Simulation summary

Cd₂CsBr₅ (space group P2₁/m) by r²SCAN+rVV10 → total magnetic moment per atom 0.00 μ_B/atom
Cs2CeO3 (space group Cmc21) by r2SCAN → mass density 5.22 g/cm3, energy relative to the most stable decomposition products -37 meV/atom, cohesive energy Ec 4.83 eV atom⁻¹
Zr₂HfC₃ (space group Immm) by first-order quasi-harmonic phonons in HSE06 (with r²SCAN's k-mesh correction) → HSE06 volume at 300 K including vibrational effects 12.87 Å³ per atom, fraction of the positive contribution to thermal expansion canceled by modes with negative Grüneisen parameters at 300 K (HSE06) 0.00 %
ferroelectric LiNbO3 (space group R3c) by Boltzmann equation in the hybrid HSE06 → κC/(κP + κC) at 300 K (phonon BTE, HSE06) 12.15 %, HSE06 Boltzmann-transport lattice thermal conductivity anisotropy (highest/lowest direction) at 300 K 1.39, lowest directional lattice thermal conductivity at 300 K from the Boltzmann transport equation with HSE06 3.57 W m-1 K-1, mean relative phonon linewidth at 300 K (BTE, HSE06) 3.51 %, HSE06 lattice thermal conductivity κ_lat at 300 K, averaged over x, y and z 4.03 W m-1 K-1 [experimental value: thermal conductivity = 4.18 W/(m K)]
Ru₃ZrC (space group Pm-3m) by r2SCAN → mass density 9.99 g/cm3, energy relative to the most stable decomposition products 30 meV/atom, cohesive energy Ec 6.81 eV atom⁻¹, total density of states (TDOS) at EF 0.27 per eV per atom
TaNbB2 (space group Amm2) by r2SCAN → K0 287 GPa
ordered MgSe₀.₅S₀.₅ (space group Pna2₁) by HSE06 (remark: without LO-TO splitting) → highest Γ-point phonon frequency 346 cm^-1
HfGeO4 (space group I41/amd), temperature: 300 by Boltzmann equation in r²SCAN → directionally averaged lattice thermal conductivity κL at 300 K from the r2SCAN phonon BTE 12.97 W m-1 K-1, lattice thermal conductivity along the least conductive direction at 300 K (r2SCAN) 12.3 W m-1 K-1, ratio of maximum to minimum directional lattice thermal conductivity at 300 K from the Boltzmann transport equation with the r2SCAN functional 1.17, r2SCAN BTE mode-averaged phonon linewidth normalized by frequency at 300 K 1.40 %, fraction of the phonon thermal conductivity carried by interband tunneling at 300 K (r2SCAN BTE) 3.00 %
HfSe (space group P-6m2) by r²SCAN+rVV10 → average volume per atom 19.1 Å³ per atom
normal spinel magnesium indium sulfide by r2SCAN → average volume per atom 22.5 Å³ per atom [experimental value: volume = 21.80 Å³/atom (diffraction)]
Ga₄CdP₄S (space group R3m) by HSE06 → calculated minimum direct band gap 2.31 eV, mass density 4.27 g/cm3, energy relative to the most stable decomposition products 22 meV/atom
GaInZnSe₄(101) surface (space group I-4) by r²SCAN+rVV10 → γ_surf 0.59 J/m^2